Q: What does hybrid DFT (HSE06) give for Ru5Ge (P-3m1, no. 164) (at the lattice parameters of Fe5Ge)?
A: The calculated band-gap energy is 0.00 eV.

Q: What does hybrid DFT (HSE06) give for CdAl4As4S (R3m)?
A: The calculated band-gap energy is 2.30 eV.

Q: What does revTPSS give for Ga3AlAs3Sb (R3m, no. 160) (+1.2% shear, axes [0001] and [1-100]) (remark: doubtful: the gap is so narrow that the bands may be crossed or inverted)?
A: The calculated band-gap energy is 0.07 eV.

Task: estimate the hybrid DFT (HSE06) result for YHf2N3 (P-3m1, no. 164) ([0001] axis strained uniaxially by +1%).
Answer: calculated band-gap energy 0.00 eV

Q: What does hybrid DFT (HSE06) give for LiTiRuBi (F-43m, no. 216)?
A: The calculated band-gap energy is 1.32 eV.

Task: estimate the vdW-DF-cx result for Ru6Zn2Si3Ge (I4mm, no. 107).
Answer: calculated band-gap energy 0.00 eV

Experimentally, unstrained NiSi (Pnma) has a band gap of 0 eV (a metal, no gap).
Task: estimate the hybrid DFT (HSE06) result for nickel monosilicide (NiSi) (Imma, no. 74) (at the lattice parameters of NiAl).
Answer: calculated band-gap energy 0.00 eV

Task: estimate the M06-SX result for TaCu2Zn3 (P4/mmm, no. 123).
Answer: calculated band-gap energy 0.00 eV